Formula & Space group & Case & Theory & Remark & Result & experiment \\
\hline
H-precovered 4H-SiC(0001) surface with bilayer steps, bare only where the reaction needs open sites & - & reaction SiH3* → SiH2* + H* (decomposition of an adsorbed fragment; the group's H moves to a surface C atom that is two bonds from its site) at two neighbouring atoms of a step's edge (C-SiH3 and bare C), slab model with a 2.62 nm² lateral cell & transition-state theory on RPBE//r2SCAN+rVV10 & r2SCAN+rVV10 missed its lab check on barriers & log10(k/s⁻¹) at 1100 °C 10.9; log10(k/s⁻¹) at 1350 °C 11.2; log10(k/s⁻¹) at 1600 °C 11.5 & - \\
isolated He⁰–Mn⁰ atom pair & - & lowest state found, head-on (180° c.m. scattering), c.m. energies & scalar-relativistic PBE0 & not checked against measurements & turning-point distance for a collision energy of 1000 eV 0.2176 Å; turning-point distance for a collision energy of 3000 eV 0.1156 Å & - \\
B3 aluminium arsenide & - & C$_{\mathrm{Al}}$ center & r2SCAN with HSE06 band edges & this method missed its lab check on levels & zero-phonon line (ZPL) for hole capture at q = 0 1.25 eV; reorganization energy for hole capture by the q = 0 defect 0.15 eV; average phonon energy for hole capture in charge state 0 38 meV; lower bound on the Huang–Rhys factor S for hole capture in charge state 0 3.9; ΔE$_b$ (classical, nonradiative hole capture, q = 0) 2.02 eV; emission linewidth at room temperature for hole capture by the 0 charge state 0.22 eV & - \\
hydroxylated monoclinic HfO$_2$($\bar{1}$11) surface (2.3 terminal OH/nm², 2.3 bridging OH/nm²) & - & surface O atom (bonded to H and Hf, and to Hf of the adsorbate; donating an H bond to I; 0.1 Å above the adsorbate-free surface's top heavy atom) beside reacted HfI4 (split into HfI3 (on Hf and O) and I (on Hf)), at a coverage of 0.76/nm² & HSE06 ΔSCF on r2SCAN+rVV10 geometries & its lab check passed, but had no case like this; other products may be lower & O 1s BE (vs. E$_{vac}$ of the adsorbate-free surface, one-point calibration to experiment) 536.52 eV; O 1s binding energy shift relative to the substrate peak 1.32 eV & - \\
bond scission of adsorbed CCCHO that gives CCCO* and H* on rhodium (211) & - & - & rev-vdW-DF2 & this method missed its lab check & activation energy from the adsorbed reactant 0.44 eV & - \\
diamond cubic elemental silicon & Fd$\bar{3}$m, no. 227 & Os$_{\mathrm{i}}$ center, charge 0, spin 1, about Td symmetry, nucleus: Si with 4 Si at 2.32 to 2.35 Å, 4.78 Å from the atom with the most spin, mean of 4 alike & PBEsol on HSE06 geometries & the isotropic part lacks core polarization & ²⁹Si isotropic hyperfine coupling constant 3.78 MHz; axial spin-dipolar term b of the ²⁹Si A-tensor (A∥ = a$_{iso}$ + 2b) 0.17 MHz & - \\
cubic rocksalt (B1) GaN with zinc and silicon substituting 4.17% and 4.17% of the cations, respectively & - & 0 GPa, Ga$_{44}$Zn$_2$Si$_2$N$_{48}$ quasirandom supercell, single configuration & r2SCAN+rVV10 & the same calculation in HSE06 missed its lab check & calculated VBM–CBM gap (counting any defect levels) 0.9 eV & - \\
interstitial Mo in organosilicate glass (SiCOH) with CH$_2$ making up a quarter of the inter-silicon bridges & - & charge state q = 0, lowest-energy site per supercell, averaged over supercells & DFT-r2SCAN & the glass is a bond-switching model & net Bader charge of Mo 1.05 e; net spin moment 2.7 Bohr magnetons & - \\
4-layer stack of H-MoTe2 in AbA BcB CaC AbA stacking & - & site letters run upward through the stack, cations lowercase and anions uppercase & HSE06 on r2SCAN+rVV10 geometries & not checked against measurements & mean electrostatic potential at the atomic positions in layer 2 referenced to that in layer 1 (bottom layer counted first) -43.4 mV; mean electrostatic potential at the atomic positions in layer 3 referenced to that in layer 2 (bottom layer counted first) -53.0 mV; mean electrostatic potential at the atomic positions in layer 4 referenced to that in layer 3 (bottom layer counted first) -59.2 mV & - \\
gaseous NbI4⁻ & - & triplet, anion of: niobium tetraiodide & ωB97X-D3(BJ) & - & zero point energy (ZPE) 0.069 eV; ω$_{min}$ (harmonic) 32 1/cm; highest harmonic vibrational frequency 249 1/cm & - \\
gaseous PtCl2(CO)2 & - & name: dicarbonyldichloroplatinum & ωB97M-V//ωB97X-D3(BJ) & not checked against measurements & vertical IP 10.23 eV; adiabatic ionization energy (AIE) 9.71 eV; EA_v 1.07 eV; adiabatic electron affinity (AEA) 1.79 eV; vertical detachment energy (VDE) of the anion 2.87 eV & - \\
elementary step AlH$_3$Br* → AlH$_2$Br* + H* at the Al/Sc-terminated (111) surface of Al$_3$Sc & - & - & RPBE//rev-vdW-DF2 & this method puts whole depositions too far uphill & energy of reaction with all species adsorbed separately -0.40 eV & - \\
isolated Sb⁰–Bi⁰ atom pair & - & unrestricted formalism, lowest electronic state obtained & scalar-relativistic r2SCAN & - & ⟨S²⟩(R = 1.5 Å) 0.00; ⟨S²⟩(R = 1.6 Å) 0.00; ⟨S²⟩(R = 1.8 Å) 0.00; ⟨S²⟩(R = 2 Å) 0.00; ⟨S²⟩(R = 2.2 Å) 0.00; ⟨S²⟩(R = 2.4 Å) 0.00 & - \\
ZB gallium monoarsenide & - & gallium monovacancy (V_Ga), defect charge -3, carrier-phonon scattering not included & PBEsol (partly with r2SCAN force constants) + T-matrix and Boltzmann transport & the same calculation in r2SCAN missed its lab check on dopants that give free carriers; the defect's scattering is probably a little low; the change in the bonds probably reaches beyond the atoms calculated; from a small supercell, whose images affect the defect strongly; a lower structure may have been missed; this charge state may not be the stable one & defect concentration n$_d$ that lowers κ$_L$ by 10% at room temperature 4.7e+18 cm⁻³; defect concentration n$_d$ that lowers κ$_L$ by 50% at room temperature 6.8e+19 cm⁻³ & - \\
platinum dialuminide & Fm$\bar{3}$m, no. 225 & - & PBEsol on rescaled r2SCAN geometries & - & enthalpy of formation -0.9 eV per atom & formation enthalpy = -252 kJ/mol (quoted from the de Boer and Pretorius compilations) \\
amorphous indium gallium zinc oxide with an atomic ratio of In:Ga:Zn = 1:3:2 & - & In atom (bonded to 6 O at 2.04 to 2.48 Å), quenched structure 1, no defects & r2SCAN with semicore states & such values missed their lab check, which had only other elements; a learned potential made the glass & C_Q(¹¹⁵In) 360 MHz & - \\
Re(0001) bearing 5.7 terrace Cl per nm² & - & etch step *ReCl4 + *Cl → ReCl5(g) (the Re is an adatom, and takes Cl from the terrace), periodic surface cell, 1.05 nm² in area & rev-vdW-DF2//r2SCAN+rVV10 & not checked against measurements; a structure isn't fully relaxed & ΔE$_r$ for forming the adsorbed products, before they desorb 0.23 eV; reaction energy to the adsorbed product in its most stable configuration found -0.07 eV & - \\
Sc-substituted wurtzite AlN (8.33% cation-site substitution) & - & (0001) film, in-plane biaxial strain -2%, a single quasi-random Al$_{44}$Sc$_4$N$_{48}$ configuration & r2SCAN+rVV10 & not checked against measurements & unit-cell edge length a 3.079 Å; unit-cell dimension along the c axis 5.055 Å & - \\
gas-phase reaction BI2 → BI + I & - & - & a collision-limit estimate on ωB97M-V//PBE0-D3(BJ) & not checked against measurements & log10(k∞,max/s⁻¹) at 200 °C -5.7; log10(k∞,max/s⁻¹) at 300 °C -2.1; log10(k∞,max/s⁻¹) at 400 °C 0.4 & - \\
low-cristobalite SiO$_2$(101) with 4.9 single silanol groups per square nanometre & - & reaction O-SiMe2(NMe2)* + NH2 → O-SiMe(NMe2)(CH2)* + NH3 (hydrogen abstraction by a radical; following O-H* + SiMe2(NMe2)2 → O-SiMe2(NMe2)* + HNMe2; the grafted Si is bonded to one O of the surface), slab model with a 1.63 nm² lateral cell & transition-state theory on rev-vdW-DF2//r2SCAN+rVV10 & not checked against measurements; depends on whether the radical takes a hydrogen bond & log10 of the gas-surface reaction rate in s⁻¹ per free site at a reactant gas pressure of 1 Torr and 100 °C 3.4; log10 of the gas-surface reaction rate in s⁻¹ per free site at a reactant gas pressure of 1 Torr and 200 °C 3.4; log10 of the gas-surface reaction rate in s⁻¹ per free site at a reactant gas pressure of 1 Torr and 300 °C 3.4; log10 of the gas-surface reaction rate in s⁻¹ per free site at a reactant gas pressure of 1 Torr and 400 °C 3.4; log10(k/s⁻¹) from the adsorbed state at 100 °C 10.3; log10(k/s⁻¹) from the adsorbed state at 200 °C 10.7 & - \\
gaseous RuF2Cl & - & name: chlorodifluororuthenium & PBE0-D3(BJ)//ωB97X-D3(BJ) & not checked against measurements & vertical IP 10.32 eV; EA_v 2.59 eV; adiabatic electron affinity (AEA) 2.95 eV; vertical detachment energy (VDE) of the anion 3.88 eV & - \\
a-InGaO (In:Ga = 3:1) & - & In atom (bonded to 5 O at 2.05 to 2.30 Å), quenched structure 4, no defects & HSE06 on r2SCAN geometries & such values missed their lab check, which had only other elements; a learned potential made the glass & C_Q(¹¹⁵In) -157 MHz & - \\
Cl at the Σ11 (113)[1$\bar{1}$0] symmetric tilt grain boundary of fcc Cu & - & 1 solute atom per 0.85 nm² & DFT-r2SCAN & only its sign was checked against measurements & Rice-Wang change in cleavage work per impurity atom (negative when embrittling), impurity at its minimum-energy site on either cleaved surface -3.62 eV; Δ(2γ_int), solute at its most stable site on either fracture surface -0.68 J m-2 & - \\
amorphous InGaZnO$_4$ generated with a cooling rate of 3 K/ps & - & O atom (bonded to 2 In and 1 Ga; 3.68 Å from the defect) at an O vacancy holding one H (charge -1; as H on metal; the missing O was bonded to 1 Ga and 3 Zn; nearest metals Zn at 2.0 Å, Ga at 2.0 Å, In at 2.1 Å, Zn at 2.8 Å and Ga at 2.9 Å) & LAK on r2SCAN geometries & such values missed their lab check; a learned potential made the glass; metals trap two of the electrons, and in HSE06 such forms are almost never as stable as charge +1 & ¹⁷O C_Q 2.23 MHz & - \\
reaction Cu(CF3C(O)CC(CF3)O)(cod)* → Cu(cod)* + CF3C(O)CC(CF3)O* on Al-terminated θ-CuAl2(001) & - & cod: 1,5-cyclooctadiene & rev-vdW-DF2 & this method missed its lab check; the barrier may be far too high, as the path may not begin at the reactant's lowest pose & activation energy from the adsorbed reactant 0.49 eV & - \\
breakdown of RuCl(CO) already adsorbed on ruthenium (0001) into RuCl* and CO* & - & - & rev-vdW-DF2 & this method missed its lab check & activation energy from the adsorbed reactant 0.49 eV & - \\
isolated Ge⁰–Tc⁰ atom pair & - & lowest state found, head-on (180° c.m. scattering), c.m. energies & scalar-relativistic r2SCAN & not checked against measurements; r2SCAN's free Tc atom has a configuration that isn't the lowest in CCSD(T) & turning-point distance for a collision energy of 1 eV 1.755 Å; turning-point distance for a collision energy of 3 eV 1.691 Å; turning-point distance for a collision energy of 10 eV 1.551 Å; turning-point distance for a collision energy of 30 eV 1.352 Å; turning-point distance for a collision energy of 100 eV 1.090 Å & - \\
CH$_3$CH(CH$_3$)NCCH$_2$ on Si-terminated NiSi$_2$(111) & - & - & detailed balance with unit sticking on optB88-vdW//rev-vdW-DF2 & the same calculation in rev-vdW-DF2 missed its lab check on binding energies & log10 of the desorption rate constant in s⁻¹ at 200 °C -3.8; log10 of the desorption rate constant in s⁻¹ at 300 °C 0.2; log10 of the desorption rate constant in s⁻¹ at 400 °C 3.0 & - \\
Si dangling bond (backed by two Si and one Ge) with added H near the interface of SiO2 on Si0.75Ge0.25(110) strained to Si & - & 0.9 Å deep in Si$_{0.75}$Ge$_{0.25}$, measured from interface 2 & DFT-HSE06 & one site in one model & total spin magnetisation in charge state 0 0.00 Bohr magnetons & - \\
cleavage of the Si–N bond of the silicon nitride cluster model Si(NH2)3-NHSi(OH)3 by HF in aqueous solution & - & 1 M etchant, 3 more waters treated explicitly, associative channel & ωB97M-V/SMD//B3LYP-D4 & this method missed its lab check & electronic energy of INT3 (adduct) relative to the separated reactants -88.4 kJ mol⁻¹; ΔE$_{elec}$ of TS4 (Si–N cleavage) vs. separated reactants -84.3 kJ mol⁻¹; product complex (PC) electronic energy relative to infinitely separated reactants -163.8 kJ mol⁻¹ & - \\
gaseous Cu(OH)(Me-amd)⁺ & - & triplet, cation of: (N,N'-dimethylacetamidinato)(hydroxo)copper & ωB97X-D3(BJ) & a ground state's spin is unsure & zero point energy (ZPE) 3.906 eV & - \\
Nb$_3$S$_4$ & P6$_3$/m, no. 176 & r2SCAN-relaxed structure & LAK & - & a-axis ρ₀λ figure of merit in the constant-mean-free-path approximation 121 ×10⁻¹⁶ Ω m²; product of bulk resistivity and electron mean free path for current along c, with constant mean free path 18.6 ×10⁻¹⁶ Ω m²; ratio λ/⟨σ⟩ of mean free path to direction-averaged conductivity (constant λ) 42.7 ×10⁻¹⁶ Ω m² & - \\